Task: estimate the DFT (LDA) result for Ru3Ga (I4/mmm).
Answer: DOS within ~0.2 eV of EF 1.183 states/eV per atom and avg. Fermi velocity vF 3.484 10⁵ m/s

Q: What does DFT (LDA) give for the (100) facet of RbNiFeAs2 (I-4m2) (slab thickness = 7.6 Å) (remark: doubtful)?
A: The vacuum work function is 3.93 eV.

Task: estimate the DFT-r2SCAN result for a neutral Ag-on-Pb antisite (AgPb) in Ag5Pb2O6 (P-31m) (26 atoms/cell).
Answer: mean radial displacement of the defect's first coordination shell (positive outward) 0.039 Å and largest host-atom relaxation distance 0.372 Å

Q: What does DFT-r2SCAN give for LiAgPdH2 (Cmcm)?
A: The cell volume per atom is 10.8 Å^3/atom.

Task: estimate the DFT-PBE result for Pb substituting for In in In2GaAlO6 (P-6m2) (1 in 6) (remark: doubtful: the moment doesn't fit the electron count, so bands are partly filled on this k-mesh).
Answer: calculated largest spacing between adjacent energy levels near the Fermi level 0.693 eV and calculated gap between the highest occupied and lowest unoccupied levels 0.000 eV

Q: What does PET-OMat-S (machine-learned potential) give for a neutral Se vacancy (Vac_{Se}) (next to 3 Ta) in VTaSe4 (P-6m2) (24-site supercell, all Δμ = 0 relative to the elemental phases) (remark: doubtful: it includes the strain energy of another functional's geometry)?
A: The energy of formation is 2.53 eV.

Q: What does MACE-MPA-0 (machine-learned potential) give for Ti3SnO8 (R-3)?
A: The cell volume per atom is 10.2 Å^3/atom.

Task: estimate the SevenNet-l3i5 (machine-learned potential) result for the (010) facet of ordered GeS0.2Se0.2Te0.6 (Cm) (slab thickness = 8.2 Å).
Answer: surface formation energy 0.23 J/m²

Q: What does DFT-PBE give for the (110) facet of B2 nickel monoaluminide (slab thickness = 18.4 Å)?
A: The vacuum work function is 4.75 eV.
As measured, it has a work function of 4.81 eV (CsCl structure (B2), (110) face, photoemission low-energy cutoff).

Q: What does HSE06@PBE give for Bi2OSe2 (P4/nmm)?
A: The calculated direct band gap is 1.023 eV.

Q: What does PET-MAD-S 1.6 (machine-learned potential) give for TiSnO4 (I-4m2)?
A: The cell volume per atom is 12.6 Å^3/atom.

Task: estimate the DFT-PBEsol result for thortveitite-type indium germanate (C2/m).
Answer: cell volume per atom 13.0 Å^3/atom
Experimentally, it has a volume of 12.54 Å³/atom (diffraction).

Q: What does DFT-PBE give for the (10-10) facet of GaN (gallium nitride) (slab thickness = 5.6 Å)?
A: The average nearest-neighbor distance ⟨dNN⟩ is 1.863 Å, the slab thickness between the outermost nuclei is 3.679 Å and the smallest interatomic separation is 1.837 Å.

Task: estimate the PBE+rVV10L result for the (010) facet of gallium-I (slab thickness = 11.6 Å).
Answer: calculated E_gap 0.00 eV
Experimentally, bulk Ga (Cmce) has a band gap of 0 eV (a metal, no gap).

Q: What does PBE+D3 give for a substitutional S impurity at the As site (SAs) in ordered AlP0.5As0.5 (R3m) (+1.5% (0001) biaxial strain ({111} of the parent cubic lattice), 1 out of 7 replaced)?
A: The substitution energy is 0.00 eV.

Task: estimate the DFT-PBEsol result for B4PN3 (P-43m).
Answer: electron effective mass m* 0.35 m_e

Task: estimate the MACE-MPA-0 (machine-learned potential) result for Sc3AlInN5 (Imm2).
Answer: E_form -1.30 eV/atom

Q: What does DFT-PBE give for ordered Hf0.5Zr0.25Ti0.25N (Pmmm) (remark: doubtful: it includes the strain energy of another functional's geometry)?
A: The E_form is -1.85 eV/atom.

Task: estimate the DFT (LDA) result for a substitutional I impurity at the Se site (ISe) (site 3 of 3) in ordered MoS0.5Se1.5 (P3m1) (substitution level 1/12) (remark: doubtful: it includes the strain energy of another functional's geometry).
Answer: substitution energy 1.28 eV

Q: What does SCAN give for PtNiSi2 (Pm)?
A: The DOS within ~0.4 eV of EF is 0.280 states/eV per atom.

Q: What does PET-OMat-S (machine-learned potential) give for Au4Ag (R-3m)?
A: The arithmetic mean of the Voigt and Reuss shear moduli is 10.68 GPa, the aggregate Young's modulus Y (VRH) is 31.15 GPa, the elastic tensor component C11 is 141.6 GPa, the elastic tensor component C12 is 118.6 GPa, the elastic tensor component C13 is 111.6 GPa and the elastic tensor component C33 is 147.3 GPa.

Task: estimate the SCAN result for Li2CdCl4 (Fd-3m).
Answer: electron effective mass m* 0.43 m_e

Q: What does PET-OMAD-S (machine-learned potential) give for beta-Sn (I41/amd)?
A: The cell volume per atom is 26.8 Å^3/atom.
Experiment gives Sn (I41/amd) a volume of 27.06 Å³/atom (298 K, diffraction).

Q: What does HSE06@PBE give for the (0001) facet of ilmenite-type lithium niobate (R-3) (slab thickness = 4.7 Å)?
A: The calculated E_gap is 6.05 eV.
Measurements on bulk LiNbO3 (R3c) find an optical gap of 3.8 eV (single crystal, approximate, absorption edge at 330 nm).